In2Au4La3 [#12]
functional: r²SCAN
optical absorption per unit volume of a small spherical particle in water between 400 and 700 nm: 24 μm²/μm³
optical absorption per unit volume of a small spherical particle in water between 700 and 1350 nm: 5.7 μm²/μm³

In3CuK2Se6 [#15]
functional: r²SCAN+rVV10
atomic volume: 28.8 Å3/atom
expt.: volume 28.88 Å³/atom (293 K, diffraction)